Simulation summary

Q: What does PBE0 give for BaFeSO6 (P312)?
A: The magnetic moment is 0.22 μB per atom.

Task: estimate the WC result for Mn3V2Si (R-3m) (remark: doubtful).
Answer: magnetic moment 0.46 μB per atom

Q: What does AM05+SOC give for Pt6AuMn (Fm-3m) (remark: not the ground state)?
A: The magnetic moment is 0.59 μB per atom.

Q: What does GGA-PBEsol give for Fe2As2O7 (C2/m) (on the lattice of Fe2P2O7)?
A: The magnetic moment is 0.73 μB per atom.

Q: What does PBEsol+SOC give for Heusler SnCo2Fe (Fm-3m)?
A: The magnetic moment is 1.40 μB per atom.
As measured, SnCo2Fe (Fm-3m) has a saturation moment per atom of 1.295 μB (film, 5 K, magnetometry).

Q: What does GGA-PBEsol give for CuSrO6I (P312) (-0.75% uniaxial strain along [1-100]) (remark: doubtful: two programs disagree under PBEsol)?
A: The magnetic moment is 0.22 μB per atom.

Q: What does DFT-LDA give for Mn4CaSrP4 (Cmmm)?
A: The magnetic moment is 0.42 μB per atom.

Task: estimate the HSE06 hybrid DFT result for GaPt2Mn (P4/mmm) (remark: not the ground state).
Answer: magnetic moment 1.15 μB per atom

Q: What does HSE12s give for GaVF6 (R-3) (+2.25% biaxial strain in the (0001) plane, other dimensions held)?
A: The magnetic moment is 0.25 μB per atom.

Q: What does LDA+U give for RbGdS2 (R-3m)?
A: The magnetic moment is 1.75 μB per atom.

Q: What does MVS give for CoSrF6 (R-3m)?
A: The magnetic moment is 0.62 μB per atom.

Task: estimate the GGA-PBEsol result for MoLi2NaF6 (R-3) (-1.5% uniaxial strain along [0001]).
Answer: magnetic moment 0.30 μB per atom

Task: estimate the HSE03 result for tetrataenite (FeNi) (+0.5% biaxial strain in the (110) plane).
Answer: magnetic moment 2.05 μB per atom
Experiment gives unstrained Fe0.5Ni0.5 (alloy, Fm-3m) a saturation moment per atom of 1.69 μB (experimental value quoted from Swartzendruber et al.).

Q: What does DFT-LDA give for L12 InNi3 (+2.4% uniaxial strain along [001])?
A: The magnetic moment is 0.16 μB per atom.

Task: estimate the MVS result for Au5Mn (Cmmm) (on the lattice of MnPd5).
Answer: magnetic moment 0.74 μB per atom

Q: What does r2SCAN meta-GGA give for AlFeO3 (Amm2) (remark: not the ground state)?
A: The magnetic moment is 1.00 μB per atom.
In experiments on AlFeO3 (orthorhombic, Pna21), the saturation moment per atom is 0.08 μB (powder, approximate, spontaneous magnetization per Fe).